Simulation summary

According to SevenNet-0 (machine-learned potential), Mg3Sb2 in P-3m1 has a cell volume per atom of 26.7 A^3/atom. When it is measured, the volume is 26.18 Å³/atom (diffraction).
At the r²SCAN level, W2IrAg in Pmm2 shows a density of states within about 0.2 eV of the Fermi energy of 0.653 states/eV per atom and a Fermi velocity averaged over the Fermi surface of 3.952 10⁵ m/s.
According to SevenNet-l3i5 (machine-learned potential), InAs (ε_biax = +2% in the (110) plane) has a cell volume per atom of 30.4 A^3/atom. Experiment gives unstrained InAs (F-43m) a volume of 27.79 Å³/atom (diffraction).
According to MACE-MPA-0 (machine-learned potential), InNa3S2 in Pmmm has a cell volume per atom of 29.2 A^3/atom.